DFT results

orthorhombic SiO2 [C2221, orthorhombic], -4.5% (100) biaxial strain by HSE → computed smallest valence-to-conduction band gap at the same k-point 7.678 eV [observed: unstrained SiO2 (P42/mnm): optical gap = 8.75 eV (single crystal, 290 K, optical absorption threshold)]
rhombohedral NaAlO2 [R3m, rhombohedral], external pressure of 4.5 GPa by HSE06@PBE → computed smallest valence-to-conduction band gap at the same k-point 5.247 eV
LiMg6GaO8 [P4/mmm], +1% uniaxial strain along [110] by vdW-DF-cx → computed smallest valence-to-conduction band gap at the same k-point 2.761 eV
A-type Y2O3, +3% shear deformation between [11-20] and [0001] by DFT-LDA → computed smallest valence-to-conduction band gap at the same k-point 4.668 eV [observed: unstrained Y2O3 (cubic, Ia-3): band gap = 5.6 eV]
monoclinic Sn2ZrGeS4Se4 [C2, monoclinic] by HSE06@PBE → computed smallest valence-to-conduction band gap at the same k-point 2.407 eV
orthorhombic CsAuO [Cmcm, orthorhombic] by PBE+U+D3 → computed smallest valence-to-conduction band gap at the same k-point 1.810 eV
orthorhombic AuGaF4 [Cmmm, orthorhombic], at the lattice parameters of AuScF4 by B3LYP → computed smallest valence-to-conduction band gap at the same k-point 2.391 eV
diamond (C) by GW (G0W0@PBE) → computed smallest valence-to-conduction band gap at the same k-point 7.436 eV [observed: smallest direct gap = 7.3 eV (ultraviolet reflectance with Kramers-Kronig analysis)]
tetragonal Ga2Al3As5 [I-4m2, tetragonal], +1.6% (001) biaxial strain by r2SCAN+D3(BJ) → computed smallest valence-to-conduction band gap at the same k-point 1.412 eV
trigonal InGaSSe [P3m1, trigonal] by HSE06@PBE → computed smallest valence-to-conduction band gap at the same k-point 1.385 eV
monoclinic NaOH [P21/m], +3% uniaxial strain along [010], other dimensions held by GW (G0W0@PBE) → computed smallest valence-to-conduction band gap at the same k-point 5.827 eV
tetragonal Pb2SnHfO6 [P4/mmm, tetragonal], at the lattice parameters of Pb2SnTiO6 by LAK → computed smallest valence-to-conduction band gap at the same k-point 3.299 eV